{"compound": "Ni3Ga", "space_group": "I4/mmm", "system": "+1.5% uniaxial strain along [110]", "method": "AM05", "remark": "doubtful: the average over energy may be far from the value at the Fermi level itself, and can even change the other way", "DOS near E_F (about ±0.2 eV) [states/eV per atom]": 1.214}
{"compound": "NiCoLa2C", "space_group": "P4/mmm, tetragonal", "method": "PBEsol", "atomic volume [A^3/atom]": 19.1}
{"compound": "bromoform (CHBr3)", "space_group": "P6_3, hexagonal", "method": "rVV10", "remark": "without LO-TO splitting", "ω_max(Γ) [cm⁻¹]": 3067}
{"compound": "Hf3S5Te", "space_group": "P3m1, trigonal", "system": "+3% shear strain between [11-20] and [0001]", "method": "r2SCAN+D3(BJ)", "mean distance to the closest neighbouring atom [Å]": 2.570, "min. Hf–1NN distance [Å]": 2.504, "distance from hafnium to the furthest atom in its first coordination sphere [Å]": 2.550}
{"compound": "Hf4BC3", "space_group": "Pm-3m, cubic", "system": "+2.4% uniaxial strain along [111], other dimensions held", "method": "PET-MAD-S 1.6 (machine-learned potential)", "total energy per atom referenced to zero strain [meV/atom]": 8.571, "uniaxial stress (+ tensile, − compressive) [GPa]": 8.955}
{"compound": "Pd6Ta7", "space_group": "R-3m, rhombohedral", "method": "MACE-MPA-0 (machine-learned potential)", "C44 [GPa]": 54.38, "Poisson's ratio (Voigt–Reuss–Hill average)": 0.349, "longitudinal wave velocity of the polycrystalline aggregate [km s⁻¹]": 4.787, "v_t (polycrystal) [km s⁻¹]": 2.306, "Debye temperature from elastic wave velocities [K]": 302.1}
{"compound": "Sn3Cu7Co2", "space_group": "Imm2, orthorhombic", "method": "HISS", "net magnetization [μB per atom]": 0.32}
{"compound": "Lu4NO3", "space_group": "Pm-3m, cubic", "system": "on the lattice of Sc4NO3", "method": "PBEsol", "Poisson's ratio (Voigt–Reuss–Hill average)": 0.291, "longitudinal wave velocity of the polycrystalline aggregate [km s⁻¹]": 6.203, "v_t (polycrystal) [km s⁻¹]": 3.369, "Debye temperature from elastic wave velocities [K]": 506.1}
{"compound": "Sc6SnGeSe4", "space_group": "C2/m", "method": "SevenNet-l3i5 (machine-learned potential)", "atomic volume [A^3/atom]": 21.4}
{"compound": "TiZr2Hf2Se10", "space_group": "R3m, rhombohedral", "method": "vdW-DF", "calculated energy band gap [eV]": 0.00}
{"compound": "Hf2MgO5", "space_group": "Cmcm, orthorhombic", "method": "PBEsol", "strong optical absorption onset E_onset at 10 μm⁻¹ [eV]": 5.475, "power reflection coefficient at 589 nm [%]": 11.67, "refractive index at 589 nm": 2.038, "extinction coefficient k at 589 nm": 0.000, "refractive index at 193 nm": 2.722, "extinction coefficient k at 193 nm": 0.992}
{"compound": "CuRh3Cr2", "space_group": "P4/mmm, tetragonal", "method": "SevenNet-0 (machine-learned potential)", "remark": "without LO-TO splitting", "ω_max(Γ) [cm⁻¹]": 271}
{"compound": "Al3Sr3Si2SbO14", "space_group": "P321, trigonal", "system": "+0.75% biaxial strain in the (0001) plane", "method": "RS-DDH", "calculated minimum vertical band gap [eV]": 7.463}
{"compound": "Ga3Co4Cr", "space_group": "P4/mmm, tetragonal", "system": "at 8 GPa", "method": "PET-OMat-S (machine-learned potential)", "atomic volume [A^3/atom]": 11.4}
{"compound": "GaAlHg2Ti2Hf2", "space_group": "Pmm2, orthorhombic", "method": "HSE06", "calculated energy band gap [eV]": 0.00}
{"compound": "Nb2SrO6", "space_group": "Pbcn, orthorhombic", "method": "MACE-MPA-0 (machine-learned potential)", "atomic volume [A^3/atom]": 14.1, "measured": "Nb2SrO6 (P21/c): volume 13.18 Å³/atom (diffraction)"}
{"compound": "InZnPS", "space_group": "R3m, rhombohedral", "method": "r2SCAN", "B_0 [GPa]": 70}
{"compound": "Ag2ZnSiS2Te2", "space_group": "C2", "method": "PBEsol", "median energy of optical transitions [eV]": 4.083}
{"compound": "Mg3HgSe3Te", "space_group": "P3m1, trigonal", "method": "HISS", "calculated energy band gap [eV]": 1.59}
{"compound": "tetragonal perovskite ZrBaS3", "method": "N12", "B_0 [GPa]": 76}
{"compound": "BaCaSi4", "space_group": "P6/mmm", "method": "r2SCAN", "DOS near E_F (about ±0.4 eV) [states/eV per atom]": 0.473}
{"compound": "Nb3TiB4", "space_group": "Pmm2, orthorhombic", "method": "vdW-DF3-opt1", "atomic volume [A^3/atom]": 11.1}
{"compound": "diamond-cubic Ge", "space_group": "Fd-3m", "method": "r2SCAN", "Poisson's ratio (Voigt–Reuss–Hill average)": 0.196, "Vickers hardness (empirical model) [GPa]": 8.168, "longitudinal wave velocity of the polycrystalline aggregate [km s⁻¹]": 5.209, "v_t (polycrystal) [km s⁻¹]": 3.203, "Debye temperature from elastic wave velocities [K]": 370.7, "measured": "Poisson's ratio 0.207 (isotropic average of measured elastic constants), Knoop hardness 7.65 GPa, longitudinal speed of sound 5400 m/s, transverse speed of sound 3.1 km/s (293 K), Debye temperature 374 K (pure)"}
{"compound": "Ga2Ru3Mo3", "space_group": "R3m, rhombohedral", "system": "+1% biaxial strain in the (0001) plane", "method": "r2SCAN", "(0001) out-of-plane strain [%]": -0.860}